Calculations on Mn2FeF6 (Cmmm) with r2SCAN+U yield a volume of 12.9 Å³/atom.
Calculations on rhombohedral LiMo₄S₈ (R3m, rhombohedral) with DFT-r2SCAN yield a volume of 18.3 Å³/atom.
With DFT-PBE, we obtain for Hf3NiB2 (Amm2) a volume of 14.1 Å³/atom.
With HSE06+D3, we obtain for monoclinic AsO₂Tl (Cc, monoclinic) a volume of 18.2 Å³/atom.
Calculations on cubic perovskite F₃NiTl with r2SCAN+U yield a volume of 13.7 Å³/atom.
With DFT-r2SCAN, we obtain for cubic Cs₂F₆Hf (Fm3̄m, cubic) a volume of 21.8 Å³/atom. Measurements on Cs2F6Hf (P-3m1) find a volume of 19.65 Å³/atom (diffraction).
Calculations on cubic Ba₂F₆Zn (Fm3̄m, cubic) with DFT-HSE06 yield a volume of 15.3 Å³/atom.
With rev-vdW-DF2, we obtain for monoclinic Cl₂O₃S (P2₁, monoclinic) a volume of 20.4 Å³/atom.